Simulation summary

Calculations on Ca2AuCu4As3 [P-4m2] (+2.4% (001) biaxial strain) with optB88-vdW yield a calculated band-gap energy of 0.00 eV. Calculations on PtAg6 [R-3m] (at 10 GPa) with GGA-PBEsol yield a density of electronic states g(E) within roughly 0.2 eV on either side of the Fermi level of 0.264 states/eV per atom. With GGA-PBEsol, we obtain for Pt4Cu3 [R3] a density of electronic states g(E) within roughly 0.2 eV on either side of the Fermi level of 0.800 states/eV per atom. Calculations on ferric bromide [R-3] with TASK (remark: not the ground state) yield a maximum local spin moment of 4.052 μ_B. In experiments on FeBr3 (R-3), the ordered moment is 4.9 μB (single crystal, for Fe, 4.8 K, single-crystal neutron diffraction). With GGA-PBEsol, we obtain for Cu2Au2In3Sn [Pmm2] a density of electronic states g(E) within roughly 0.2 eV on either side of the Fermi level of 0.293 states/eV per atom. Calculations on Ga5AlSb3As3 [P3m1] with LDA yield a formation energy from the elements of -0.20 eV per atom. With r²SCAN, we obtain for copper zinc tin sulfide [C2] a theoretical density of 4.603 g/cc and an average distance from each atom to its closest neighbor of 2.322 Å. As measured, Cu2ZnSnS4 (tetragonal, I-4) has a density of 4.61 g/cm³. Calculations on MgPtGa [P-6m2] with r²SCAN yield a theoretical density of 9.828 g/cc, an average distance from each atom to its closest neighbor of 2.647 Å, a cell parameter a of 4.348 Å, a length of lattice vector c of 2.983 Å and a d_min(Pt–any atom) of 2.511 Å. With GGA-PBEsol, we obtain for Ni3Pt4Cu [P4/mmm] (pressure: 5 GPa) a (V − V0)/V0 of -1.930 %. With MACE-MPA-0 (machine-learned potential), we obtain for YTiZr6Cu4 [I4mm] a lowest zone-centre optic mode frequency (negative when imaginary) of 33.85 1/cm. Calculations on V3Ru2 [P4/mmm] with GGA-PBEsol yield a cell parameter a of 2.954 Å, a length of lattice vector c of 14.90 Å, a theoretical density of 9.063 g/cc and an average distance from each atom to its closest neighbor of 2.549 Å. Calculations on ScPtCu2 [P4/mmm] with GGA-PBEsol yield a bulk modulus B of 152 GPa. Calculations on RbCrSe2 [R-3m] with r²SCAN (remark: without LO-TO splitting) yield an ω_max(Γ) of 266 1/cm. Calculations on La5ZnPb3 [P63/mcm] (+0.8% (0001) biaxial strain) with r2SCAN+rVV10 yield a cell volume per atom of 32.1 A^3/atom. With r²SCAN, we obtain for Ti4AlC2S [P-6m2] a formation energy from the elements of -1.13 eV per atom. Calculations on Pd2TeSeO6 [Cm] (ε = +2% along [010], all other strain components zero) with PBE0 yield a calculated band-gap energy of 3.37 eV. With PET-OMat-S (machine-learned potential), we obtain for In3BP2As2 [Cmm2] a Debye temperature (elastic) of 299.4 K. Calculations on Ta2Rh2In [I4/mmm] with GGA-PBEsol yield a cell volume per atom of 16.6 A^3/atom. Calculations on C10H9BrClNO2 [P21] with LDA (remark: doubtful) yield a direction-averaged hole mass mh (harmonic mean) of 6.189 mₑ. Calculations on C10H18Br2N4S2Sn [P-1] (pressure: 6 GPa) with SCAN0 yield a calculated band-gap energy of 5.32 eV. With SevenNet-0 (machine-learned potential), we obtain for ZnRhCo2C [P4/mmm] a lowest zone-centre optic mode frequency (negative when imaginary) of -215.8 1/cm. With r2SCAN+D3(BJ), we obtain for C3S8 [P-1] (at 2 GPa) (remark: without LO-TO splitting) an ω_max(Γ) of 1447 1/cm. Calculations on MgPb3S4 [C2/m] (+2% biaxial strain in the (001) plane, other dimensions held) with TPSSh yield a calculated smallest direct gap of 1.901 eV. With MACE-MPA-0 (machine-learned potential), we obtain for Ba3ZrTi2O9 [Pmm2] (+3% (010) biaxial strain) a cell volume per atom of 14.7 A^3/atom. Calculations on Sn3Pb3C4Ge2 [Pmm2] with r2SCAN+D3(BJ) yield a calculated band-gap energy of 0.00 eV. Calculations on ZrNiZnSi2 [I-4m2] with HSE yield a lowest zone-centre optic mode frequency (negative when imaginary) of 144.1 1/cm. With r²SCAN, we obtain for Cs2ZrClBr5 [I4mm] a single-crystal elastic constant C33 of 17.72 GPa, a single-crystal elastic constant C44 of 7.78 GPa, a Poisson's ratio (Voigt–Reuss–Hill average) of 0.267, an isotropic aggregate VP of 2.215 km/s, a transverse elastic wave velocity in the polycrystal of 1.249 km/s and a Debye temperature (elastic) of 125.1 K. Calculations on Cr4TlGa [P4/nmm] with PET-OMat-S (machine-learned potential) (remark: doubtful: it relaxed to a cell whose proportions differ from the given one's by over 8%) yield a GH of 53.73 GPa, a VRH Young's modulus of 118.3 GPa, a single-crystal elastic constant C11 of 132.3 GPa, a single-crystal elastic constant C12 of -1.67 GPa, a single-crystal elastic constant C13 of 30.01 GPa and a single-crystal elastic constant C33 of 69.25 GPa. Calculations on Au3InSb2 [Cmcm] with MS-B86bl (remark: doubtful: it includes the strain energy of another functional's geometry) yield a formation energy from the elements of -0.17 eV per atom. Calculations on Cu2HgPbS3Se [Cc] with PET-OMAD-S (machine-learned potential) yield a transverse elastic wave velocity in the polycrystal of 1.555 km/s and a Debye temperature (elastic) of 185.6 K. Calculations on Cl [Cmce] with DD-RSH-CAM yield a calculated band-gap energy of 5.32 eV. Calculations on CaPdBN [P4/nmm] with SevenNet-l3i5 (machine-learned potential) yield a lowest zone-centre optic mode frequency (negative when imaginary) of 83.73 1/cm.